Calculated properties

## SiCO$_4$ (space group #3)
PBE results
computed minimum direct band gap: 6.603 eV

## α-Si$_3$N$_4$, +1.5% biaxial strain in the (0001) plane
AM05 results
computed minimum direct band gap: 4.265 eV
experiment: unstrained Si3N4 (P31c): optical gap 5.6 eV (powder, diffuse reflectance edge)

## ordered Al$_{0.75}$Ga$_{0.25}$As (space group #215), +3% biaxial strain in the (111) plane
HSE06 results
computed minimum direct band gap: 1.489 eV
experiment: unstrained Al0.75Ga0.25As (alloy, F-43m): smallest direct gap 2.42 eV (300 K, Schottky barrier photoresponse)

## ordered Hf$_{0.5}$Zr$_{0.5}$O$_2$ (space group #7), -1.5% biaxial strain in the (001) plane
GW (G0W0 from PBEsol) results
computed minimum direct band gap: 5.858 eV

## ordered W$_{0.5}$Mo$_{0.5}$Te$_2$, sheet, +0.8% biaxial strain in its plane
HSE06@PBE results
computed minimum direct band gap: 1.613 eV

## LiNa2CuSe2 (space group P-6m2), -0.5% biaxial strain in the (0001) plane
rVV10 results
computed minimum direct band gap: 0.263 eV

## LaYNb2O8 (space group I-4), on the lattice of LaScNb2O8
PBE results
computed minimum direct band gap: 4.094 eV

## ordered GaP$_{0.25}$As$_{0.75}$ (space group #160), +1% biaxial strain in the (0001) plane
PBE0 results
computed minimum direct band gap: 1.701 eV
experiment: GaP0.25As0.75 (alloy, F-43m): band gap 1.72 eV (film, photoluminescence)

## ScYAl2N4 (space group P2/m)
PBEsol results
computed minimum direct band gap: 0.592 eV

## wurtzite AlN (space group P63mc)
GW (G0W0 from PBEsol) results
computed minimum direct band gap: 5.755 eV
experiment: band gap 6.2 eV (2H, 300 K)

## alpha-GeSe (space group #62), -4.5% uniaxial strain along [001], other dimensions held
PBE0@PBE results
computed minimum direct band gap: 1.804 eV
experiment: unstrained GeSe (Pnma): smallest direct gap 1.15 eV (single crystal, room-temperature absorption)

## Ba$_4$P$_2$FCl (space group #12)
PBE results
computed minimum direct band gap: 1.097 eV

## InScB$_2$S$_6$ (space group #148)
HSE06 results
computed minimum direct band gap: 2.591 eV

## InGa$_3$Al$_2$N$_6$ (space group #156), -1.2% biaxial strain in the (0001) plane
PBEsol results
computed minimum direct band gap: 0.827 eV

## HfSSe (space group #156), +1.5% biaxial strain in the (0001) plane
GW (G0W0 from PBE) results
computed minimum direct band gap: 2.491 eV

## ordered AlAs$_{0.5}$P$_{0.5}$ (space group #115), +1.5% uniaxial strain along [001]
PBE+D3(BJ) results
computed minimum direct band gap: 1.474 eV